Simulation summary

At the DFT-PBEsol level, Hf2CN [P4/mmm] shows an elastic constant C13 of 108.4 GPa, an elastic constant C33 of 607.2 GPa, an elastic constant C44 of 184.8 GPa, a ν (Hill average) of 0.198, an isotropic aggregate VP of 6.390 km s⁻¹ and a vt (polycrystal) of 3.920 km s⁻¹. At the DFT-PBEsol level, RuIrAgCu [#156] shows an elastic constant C13 of 123.0 GPa, an elastic constant C33 of 332.1 GPa, an elastic constant C44 of 51.76 GPa, a direction-averaged Drude plasma frequency of 6.183 eV, an ωp (basal plane) of 6.688 eV and an unscreened plasma frequency along c of 5.022 eV. At the DFT-r2SCAN level, Hf2Li [#139] shows an elastic constant C13 of 41.27 GPa, an elastic constant C33 of 36.21 GPa, an elastic constant C44 of 41.47 GPa, a direction-averaged Drude plasma frequency of 3.615 eV, an ωp (basal plane) of 3.698 eV and an unscreened plasma frequency along c of 3.444 eV. At the DFT-PBEsol level, TiWC [P3m1] shows an elastic constant C13 of 134.1 GPa, an elastic constant C33 of 485.4 GPa, an elastic constant C44 of 103.6 GPa, a direction-averaged Drude plasma frequency of 1.719 eV, an ωp (basal plane) of 1.604 eV and an unscreened plasma frequency along c of 1.928 eV. At the DFT-r2SCAN level, TiHfCN [#123] shows an elastic constant C13 of 112.1 GPa, an elastic constant C33 of 541.9 GPa, an elastic constant C44 of 184.5 GPa, a direction-averaged Drude plasma frequency of 6.006 eV, an ωp (basal plane) of 5.973 eV and an unscreened plasma frequency along c of 6.072 eV. According to DFT-r2SCAN, Ti2MoRu [#123] has an elastic constant C13 of 128.6 GPa, an elastic constant C33 of 335.6 GPa, an elastic constant C44 of 70.85 GPa, a direction-averaged Drude plasma frequency of 6.625 eV, an ωp (basal plane) of 6.844 eV and an unscreened plasma frequency along c of 6.162 eV. At the DFT (LDA) level, cadmium germanium nitride [#166] shows an elastic constant C13 of 110.2 GPa, an elastic constant C33 of 386.8 GPa, an elastic constant C44 of 51.47 GPa, a ν (Hill average) of 0.309, an isotropic aggregate VP of 6.258 km s⁻¹ and a vt (polycrystal) of 3.287 km s⁻¹. At the DFT-PBEsol level, ScAg2 [#139] shows an elastic constant C13 of 74.78 GPa, an elastic constant C33 of 182.9 GPa, an elastic constant C44 of 55.67 GPa and a ν (Hill average) of 0.328. At the DFT-PBEsol level, RhCuAl2 [#123] shows an elastic constant C13 of 143.3 GPa, an elastic constant C33 of 205.1 GPa, an elastic constant C44 of 111.1 GPa, a direction-averaged Drude plasma frequency of 6.063 eV, an ωp (basal plane) of 5.491 eV and an unscreened plasma frequency along c of 7.069 eV. According to DFT-PBEsol, NiAs-type PtSn (external pressure of 2 GPa) has an elastic constant C13 of 104.6 GPa, an elastic constant C33 of 322.4 GPa, an elastic constant C44 of 69.16 GPa, a ν (Hill average) of 0.361, an isotropic aggregate VP of 4.106 km s⁻¹ and a vt (polycrystal) of 1.916 km s⁻¹. According to DFT-PBEsol, RuIrPtCu [P3m1] has an elastic constant C13 of 176.5 GPa, an elastic constant C33 of 421.8 GPa, an elastic constant C44 of 67.52 GPa, a direction-averaged Drude plasma frequency of 6.268 eV, an ωp (basal plane) of 6.929 eV and an unscreened plasma frequency along c of 4.673 eV. According to DFT-PBEsol, MoP [P-6m2] (at 2 GPa) has an elastic constant C13 of 174.3 GPa, an elastic constant C33 of 531.4 GPa, an elastic constant C44 of 189.1 GPa, a ν (Hill average) of 0.249, an isotropic aggregate VP of 7.701 km s⁻¹ and a vt (polycrystal) of 4.455 km s⁻¹. At the DFT-PBEsol level, MgZn2O3 [#119] shows an elastic constant C13 of 123.7 GPa, an elastic constant C33 of 155.9 GPa, an elastic constant C44 of 67.26 GPa, a ν (Hill average) of 0.364, an isotropic aggregate VP of 6.348 km s⁻¹ and a vt (polycrystal) of 2.938 km s⁻¹. According to DFT-PBE, TiMo2 [#139] has an elastic constant C13 of 118.7 GPa, an elastic constant C33 of 317.4 GPa, an elastic constant C44 of 67.16 GPa, a ν (Hill average) of 0.306, an isotropic aggregate VP of 6.080 km s⁻¹ and a vt (polycrystal) of 3.213 km s⁻¹. At the DFT-PBEsol level, TaIrCu2 [P4/mmm] shows an elastic constant C13 of 184.8 GPa, an elastic constant C33 of 237.0 GPa, an elastic constant C44 of 80.70 GPa, a ν (Hill average) of 0.382, an isotropic aggregate VP of 4.479 km s⁻¹ and a vt (polycrystal) of 1.956 km s⁻¹. According to DFT-PBEsol, ScGaN2 [#156] (ε_biax = -1% in the (0001) plane) has an elastic constant C13 of 122.3 GPa, an elastic constant C33 of 218.5 GPa, an elastic constant C44 of 47.81 GPa, an energy relative to the unstrained structure of 2.102 meV per atom, an average in-plane stress (tensile positive) of -2.425 GPa and a ν (Hill average) of 0.343. According to DFT-PBEsol, D022 NbPd3 [#139] has an elastic constant C13 of 178.2 GPa, an elastic constant C33 of 329.1 GPa, an elastic constant C44 of 124.4 GPa, a ν (Hill average) of 0.317, an isotropic aggregate VP of 5.584 km s⁻¹ and a vt (polycrystal) of 2.892 km s⁻¹. According to DFT-PBEsol, NbMo2 [#164] has an elastic constant C13 of 193.9 GPa, an elastic constant C33 of 339.3 GPa, an elastic constant C44 of 124.6 GPa, a direction-averaged Drude plasma frequency of 8.147 eV, an ωp (basal plane) of 8.088 eV and an unscreened plasma frequency along c of 8.265 eV. According to DFT-r2SCAN, HfZrCSi [#123] has an elastic constant C13 of 63.08 GPa, an elastic constant C33 of 332.0 GPa, an elastic constant C44 of 76.48 GPa, a ν (Hill average) of 0.238, an isotropic aggregate VP of 6.013 km s⁻¹ and a vt (polycrystal) of 3.527 km s⁻¹. According to DFT-PBEsol, CuAu-ordered InGaP2 [#115] (ε_biax = +1% in the (001) plane) has an elastic constant C13 of 54.35 GPa, an elastic constant C33 of 105.5 GPa, an elastic constant C44 of 51.68 GPa, an energy relative to the unstrained structure of 1.482 meV per atom, an average in-plane stress (tensile positive) of 1.055 GPa and a ν (Hill average) of 0.265. According to DFT-PBEsol, WC-type molybdenum monocarbide has an elastic constant C13 of 178.8 GPa, an elastic constant C33 of 898.2 GPa, an elastic constant C44 of 274.7 GPa, a ν (Hill average) of 0.220, an isotropic aggregate VP of 9.014 km s⁻¹ and a vt (polycrystal) of 5.401 km s⁻¹. In experiments on MoC (hexagonal), the Poisson's ratio is 0.204. At the DFT-PBEsol level, InAuCuSb [#156] shows an elastic constant C13 of 65.73 GPa, an elastic constant C33 of 172.1 GPa, an elastic constant C44 of 44.37 GPa, a direction-averaged Drude plasma frequency of 6.699 eV, an ωp (basal plane) of 7.091 eV and an unscreened plasma frequency along c of 5.836 eV. According to DFT-PBEsol, CaAl2C2 [#164] has an elastic constant C13 of 48.99 GPa, an elastic constant C33 of 244.6 GPa, an elastic constant C44 of 108.6 GPa, a ν (Hill average) of 0.165, an isotropic aggregate VP of 9.579 km s⁻¹ and a vt (polycrystal) of 6.069 km s⁻¹. According to DFT-PBEsol, Pt2Si [I4/mmm] (at 7.5 GPa) has an elastic constant C13 of 229.0 GPa, an elastic constant C33 of 297.2 GPa, an elastic constant C44 of 72.69 GPa, a ν (Hill average) of 0.372, an isotropic aggregate VP of 4.854 km s⁻¹ and a vt (polycrystal) of 2.193 km s⁻¹. At the DFT-PBEsol level, NbSiC2 [#156] shows an elastic constant C13 of 118.4 GPa, an elastic constant C33 of 370.3 GPa, an elastic constant C44 of 57.69 GPa, a direction-averaged Drude plasma frequency of 4.078 eV, an ωp (basal plane) of 3.809 eV and an unscreened plasma frequency along c of 4.568 eV. According to DFT-PBEsol, TiMoN [P3m1] has an elastic constant C13 of 158.6 GPa, an elastic constant C33 of 445.3 GPa, an elastic constant C44 of 105.4 GPa, a direction-averaged Drude plasma frequency of 4.896 eV, an ωp (basal plane) of 4.785 eV and an unscreened plasma frequency along c of 5.112 eV. According to DFT-PBEsol, ScAu2 [#139] has an elastic constant C13 of 102.0 GPa, an elastic constant C33 of 259.7 GPa, an elastic constant C44 of 63.97 GPa and a ν (Hill average) of 0.331. According to DFT-PBEsol, nickeline (nickel arsenide) (external pressure of 8 GPa) has an elastic constant C13 of 142.3 GPa, an elastic constant C33 of 291.2 GPa, an elastic constant C44 of 81.54 GPa, a ν (Hill average) of 0.359, an isotropic aggregate VP of 5.687 km s⁻¹ and a vt (polycrystal) of 2.664 km s⁻¹. At the DFT-PBEsol level, TiAgCu2 [#119] shows an elastic constant C13 of 136.8 GPa, an elastic constant C33 of 173.3 GPa, an elastic constant C44 of 83.87 GPa, a direction-averaged Drude plasma frequency of 3.888 eV, an ωp (basal plane) of 4.319 eV and an unscreened plasma frequency along c of 2.836 eV. According to DFT-r2SCAN, dhcp lanthanum has an elastic constant C13 of 9.81 GPa, an elastic constant C33 of 48.69 GPa, an elastic constant C44 of 12.34 GPa, a ν (Hill average) of 0.250, an isotropic aggregate VP of 2.589 km s⁻¹ and a vt (polycrystal) of 1.494 km s⁻¹. Measurements on it find a Poisson's ratio of 0.28 (polycrystal, 295 K), a longitudinal speed of sound of 2770 m/s (α) and a transverse speed of sound of 1.486 km/s (293 K). According to DFT-PBEsol, MgZn2SeTe2 [#119] has an elastic constant C13 of 40.25 GPa, an elastic constant C33 of 68.05 GPa, an elastic constant C44 of 22.88 GPa, a ν (Hill average) of 0.329, an isotropic aggregate VP of 3.880 km s⁻¹ and a vt (polycrystal) of 1.957 km s⁻¹. According to DFT-PBEsol, TaVC [P3m1] has an elastic constant C13 of 131.2 GPa, an elastic constant C33 of 475.9 GPa, an elastic constant C44 of 98.41 GPa, a direction-averaged Drude plasma frequency of 2.582 eV, an ωp (basal plane) of 2.518 eV and an unscreened plasma frequency along c of 2.706 eV.